Computed values

LDA gives InAl₂SbAs₂ (space group Imm2) a computed energy gap of 0.3 eV.

HSE03 predicts that a (100) slab of Pt₂GeSi (thickness t ≈ 7 Å (ordered-cell indices)) has a computed energy gap of 0.0 eV.

PBE predicts that a (112̄0)-oriented NaLiCl₂ surface (space group R3̄m) (d_slab = 11.3 Å) has a computed energy gap of 4.8 eV.

PBE0@PBE gives a freestanding sheet of GaS (gallium(II) sulfide) (space group R3m) (1 ML) a computed energy gap of 4.0 eV. When GaS (3-layer polytype, R3m) is measured, the band gap is 2.53 eV (nanostructure, optical).